DFT results

crystal, space group, case, method, V/N [Å^3/atom], measured
rhombohedral Cd5Zn2SSe6, "R3m, No. 160", ε_biax = +4.5% in the (10-10) plane, DFT-PBEsol, 27, -
Sc2InGaO6, P-6m2, at 6 GPa, SevenNet-l3i5 (machine-learned potential), 12, -
rhombohedral Sr2Zr7O16, "R-3, No. 148", -, MACE-MPA-0 (machine-learned potential), 13, -
WMoS3Se, P3m1, -, MACE-MPA-0+D3(BJ) (machine-learned potential), 18, -
trigonal ordered MoS0.5Te1.5, "P3m1, No. 156", ε_biax = -1% in the (0001) plane, rev-vdW-DF2, 23, -
monoclinic ordered Ga2Se1.5Te1.5, "C2/m, No. 12", -, rev-vdW-DF2, 24, -
monoclinic ZrO2, "P21/c, No. 14", -, rigid-ion Morse (force field), 12, "volume 11.73 Å³/atom (298 K, diffraction)"
rutile (TiO2), -, ε_biax = +1% in the (001) plane, DFT-PBEsol, 10, "unstrained TiO2 (P42/mnm): volume 10.39 Å³/atom (300 K, diffraction)"
tetragonal Ba2ZrSnO6, "P4/mmm, No. 123", -, SevenNet-0 (machine-learned potential), 15, -
kotulskite (PdTe), -, -, WC, 21, volume 21.17 Å³/atom (diffraction)
tetragonal Pb3Sn2CdS6, "P4mm, No. 99", external pressure of 0.5 GPa, PET-OMat-S (machine-learned potential), 25, -
hexagonal close-packed Y, -, external pressure of 4 GPa, DFT-r2SCAN, 31, Y (P63/mmc) at ambient pressure: volume 33.18 Å³/atom (diffraction)
tetragonal SnPb2CGe2, "I-4m2, No. 119", -, LAK, 28, -
monoclinic K2Na2H4SeS3, "Cm, No. 8", -, DFT-r2SCAN, 21, -
CaCdSn2, P4/mmm, +1.2% biaxial strain in the (001) plane, revTPSS, 25, -
orthorhombic MgCoO2, "Pmmm, No. 47", -, SevenNet-l3i5 (machine-learned potential), 10, -